First-principles data

Cu3Sn3S8 (R-3m) / r²SCAN+rVV10 / elongation of the Wulff shape: 1 / flatness of the Wulff construction: 1.32 / area fraction of the dominant facet family in the Wulff shape: 42 % / area-weighted mean surface energy from the Wulff construction: 0.56 J/m2 / ΔEf (5 nm particle): -0.367 eV/atom / degree of sphericity of the equilibrium crystal habit: 0.91
AgZn2O(BO3) (P21/c) / hybrid DFT (HSE06) / theoretical bandgap energy: 3.0 eV
MnCsCl3 (No. 166) / r²SCAN+U+rVV10 / atomic volume: 28 Å³/atom [experiment: volume 27.94 Å³/atom (diffraction)]
BaMn2Ge2 (I4/mmm), (001) surface / DFT (r2SCAN) (remark: on (001), N next to Ba, H to Ba and Ge) / r2SCAN E_act for NH3_ads dissociation: 1.23 eV / DFT-r2SCAN reaction barrier for NH3 dissociation starting from the free molecule and clean surface: 0.60 eV / TS energy for NH3 bond scission calculated with the r2SCAN meta-GGA: 0.599 eV
InPdNb2 (No. 139) / DFT (r2SCAN) / density ρ: 9.62 g/cm³ / E_coh: 5.07 eV/atom / electronic DOS g(EF): 0.635 per eV per atom
ordered Hf0.25Ti0.75N (No. 65) / DFT (r2SCAN) / shear modulus of elasticity: 189 GPa / modulus of elasticity: 464 GPa
γ-Ca2SiO4 (No. 62) / r²SCAN+U, at the ground state's structure / predicted position of the Eu(II) 5d state below the host CB edge: 0.83 eV
ordered CdTe0.75Se0.25 (No. 25) / DD-r²SCANH with spin-orbit coupling / DD-r2SCANH minimum direct gap minus fundamental gap: 0.00 eV
Ba8HfW16O72Te7 (No. 8) / hybrid DFT (HSE06) / theoretical SOC-corrected band gap: 4.03 eV
Bi3AsTe6 (No. 160) / G0W0 from r²SCAN / theoretical Eg (G0W0): 0.51 eV
ZnLi2SiS4 (No. 7), (0 1 0) facet / HSE06, as a correction to r²SCAN+rVV10 / ionization energy of the lowest-energy surface (HSE06): 7.02 eV / EA (HSE06): 2.34 eV
ordered MgTe0.5S0.5 (No. 122), (1 1 0) facet / DFT (r2SCAN) / surface energy γ: 0.5 J/m2
V3CS (Cmcm), no spin / DFT (r2SCAN) / atomic volume: 11 Å³/atom
CdCa2N2 (No. 139) / DFT (r2SCAN) / atomic volume: 17 Å³/atom
SrCd2As2 (P-3m1) / DFT (r2SCAN) / net magnetic moment μ: 0.0 μB per atom
In2CuLiTe4 (No. 82), (1 1 0) facet / r²SCAN+rVV10 / electron affinity Eea calculated with a semilocal XC functional: 3.91 eV / IE (semilocal DFT): 5.17 eV